DFT (PBEsol) gives MgCd$_5$Te$_6$ (P3m1, #156) an average volume per atom of 34.1 Å³/atom.
DFT (PBEsol) predicts that InGaNAs (P3m1, #156) has an average volume per atom of 18.8 Å³/atom.
PET-OMAD-S (machine-learned potential) gives ordered W$_{0.5}$Mo$_{0.5}$Al$_5$ (P312, #149) (-2% biaxial strain in the (0001) plane) an average volume per atom of 14.7 Å³/atom.
PET-OMat-S (machine-learned potential) predicts that CrNiSe$_2$ (P$\bar{3}$m1, #164) has an average volume per atom of 16.7 Å³/atom.
DFT-LDA gives NiFBr (R3m, #160) an average volume per atom of 15.5 Å³/atom.
DFT (PBEsol) predicts that MoIr (R$\bar{3}$m, #166) (+1.5% biaxial strain in the (0001) plane) has an average volume per atom of 14.9 Å³/atom. In experiments on unstrained MoIr (Pmma), the volume is 14.64 Å³/atom (diffraction).
PET-OMat-S (machine-learned potential) predicts that AuPd$_4$In$_3$ (P$\bar{6}$m2, #187) has an average volume per atom of 19.4 Å³/atom.
PET-OMat-S (machine-learned potential) gives Al$_2$GaN$_3$ (I4/mmm, #139) an average volume per atom of 8.9 Å³/atom.
DFT (PBEsol) predicts that MoAg (P4/mmm) (-1.2% biaxial strain in the (001) plane) has an average volume per atom of 15.5 Å³/atom.
DFT (PBE) predicts that ordered Mg$_{0.25}$Hg$_{0.25}$Zn$_{0.5}$ (Fm$\bar{3}$m, #225) has an average volume per atom of 17.6 Å³/atom.
PBEsol+D3 gives ordered Ga$_{0.75}$Al$_{0.25}$P (P3m1, #156) an average volume per atom of 20.3 Å³/atom.
MACE-MPA-0 (machine-learned potential) predicts that CoNiCu (Cm) (-3% uniaxial strain along [010]) has an average volume per atom of 11.1 Å³/atom.
PBE+U gives Cs$_3$Rb$_3$CoO$_4$ (P6$_3$mc, #186) an average volume per atom of 25.2 Å³/atom.
DFT (PBE) predicts that Sr$_2$SbNbO$_6$ (P4/mmm, #123) has an average volume per atom of 14.7 Å³/atom.
DFT-LDA gives MnFeCo (P3m1) an average volume per atom of 9.8 Å³/atom.
DFT (PBEsol) gives ordered Sn$_{0.125}$Si$_{0.875}$ (I$\bar{4}$2m, #121) an average volume per atom of 21.5 Å³/atom.
SCAN gives B1 InN (at 10 GPa) an average volume per atom of 11.9 Å³/atom. When InN (P63mc) at ambient pressure is measured, the volume is 15.39 Å³/atom (diffraction).
DFT-LDA gives Au$_2$HgSn (P$\bar{6}$m2, #187) (at 1 GPa) an average volume per atom of 21.5 Å³/atom.
MACE-MPA-0 (machine-learned potential) predicts that HfNbP$_2$ (P$\bar{6}$m2, #187) (+1.5% uniaxial strain along [1-100]) has an average volume per atom of 16.9 Å³/atom.
DFT (PBEsol) gives RbLiCu$_2$Br$_6$ (I$\bar{4}$m2, #119) (at 1.5 GPa) an average volume per atom of 24.7 Å³/atom.
PET-OMAD-S (machine-learned potential) predicts that simple cubic Sb (at 1 GPa) has an average volume per atom of 28.2 Å³/atom. When Sb (Pm-3m) at ambient pressure is measured, the volume is 31.55 Å³/atom (diffraction).
GFN1-xTB (tight binding) predicts that InAl2P3 (P3m1) (-3.6% biaxial strain in the (0001) plane) has an average volume per atom of 22.0 Å³/atom.
PET-OMat-S (machine-learned potential) predicts that normal spinel Mg$_2$TiO$_4$ has an average volume per atom of 10.8 Å³/atom.
DFT (PBE) gives NbTiCSi (P4/mmm, #123) an average volume per atom of 13.7 Å³/atom.
CHGNet 0.3.0 (machine-learned potential) gives HfTi$_3$Nb$_2$N$_6$ (P3m1, #156) an average volume per atom of 10.4 Å³/atom.
SevenNet-0 (machine-learned potential) gives Eu$_3$FeO (Pm$\bar{3}$m, #221) an average volume per atom of 25.8 Å³/atom.
PET-MAD-S 1.6 (machine-learned potential) gives YIn$_2$GaO$_6$ (R3, #146) an average volume per atom of 12.2 Å³/atom.
r2SCAN meta-GGA predicts that In$_4$BrClI$_2$ (Cm, #8) (at 1.5 GPa) has an average volume per atom of 32.2 Å³/atom.
PET-OMat-S (machine-learned potential) predicts that Li2TaNbS6 (R3) (+1% biaxial strain in the (0001) plane) has an average volume per atom of 20.0 Å³/atom.
PET-OMat-S (machine-learned potential) predicts that Au$_4$In$_3$Sn (Pmm2, #25) (-1.5% biaxial strain in the (010) plane) has an average volume per atom of 21.8 Å³/atom.
PET-OMAD-S (machine-learned potential) predicts that Zr3RuN4 (P-6m2) has an average volume per atom of 11.2 Å³/atom.
GFN1-xTB (tight binding) predicts that aluminum indium gallium nitride (AlInGa4N6) (Cm, monoclinic) has an average volume per atom of 13.5 Å³/atom.